First-principles data

[r²SCAN] (100)-oriented NbPO2N2 surface (I4_1md): E_surf = 0.9 J m⁻²
[Boltzmann equation in r2SCAN+U] FeSbO4 (iron(III) antimonate) (I4_1md), temperature: 300: average phonon linewidth-to-frequency ratio at 300 K from the Boltzmann transport equation with r2SCAN+U = 1.11 %, relative contribution of phonon coherences to the lattice thermal conductivity at 300 K (BTE, r2SCAN+U) = 2.30 %
[r²SCAN] Ti2PoO6 (Pbcn), gap: HSE06, wavelength: 589, thickness: 500: theoretical Kane energy at the minimum direct band gap = 0.03 eV
[r2SCAN+U] TiV2O6 (Amm2) (remark: the magnetic order is undecided): magnetization M = 0.0 μ_B/atom
[r²SCAN] Ti2Cu3 (I4/mmm): volume per atom = 14 Å^3/atom [experiment: volume 13.77 Å³/atom (diffraction)]
[HSE06] Cu2SiTe3 (Pnma): ΔH_f = -0.2 eV atom⁻¹
[r²SCAN] V2Fe4GeSi (P4/mmm): magnetization M = 0.0 μ_B/atom
[r²SCAN] AuInSiTe4 (C2): ρ_calc = 5.77 g/cm3, energy relative to the most stable decomposition products = 64 meV/atom, cohesive energy E_c = 2.98 eV atom⁻¹
[r2SCAN+U] Tl3MoBrF5 (Cm) (remark: the magnetic order is undecided): magnetization M = 0.3 μ_B/atom
[r²SCAN] BeSiAs2 (Pmc21), (010) surface: ionization potential (IP) = 5.2 eV
[r²SCAN] (100)-oriented Sr4Ta3VO12 surface (P4/mnc): E_surf = 1.1 J m⁻²
[a photodiode's simulation (drift-diffusion, with HSE06's gap and AMSET on r2SCAN's bands)] K3NaSn4O6 (R3), wavelength: 580, thickness: 600, diameter: 10, bias: 0.5, gap: HSE06, bands: semilocal: photodetector bandwidth = 13.49 GHz, quantum efficiency under 580 nm illumination = 93 %, efficiency-bandwidth product = 12.61 GHz, J_sat = 2586.2 A/cm²
[HSE06] YNbN2 (R3m): theoretical direct band gap = 1.02 eV
[r²SCAN] Ti4GaC3 MAX phase: bulk modulus K = 187 GPa
[a model fitted to full electron-phonon transport (PBEsol, on bands fitted to HSE06's, with spin-orbit coupling)] RbRhTe2 (P63/mmc): optimized power factor S²σ for electron doping (directional mean, model calibrated on full matrix elements) = 72 μW/(cm K²)
[PBEsol+U, on the structure from r2SCAN+U, of the electrons alone, at long wavelengths] Sr4CrV3O12 (Cmmm): n = 3.167, optical anisotropy Δn = 0.708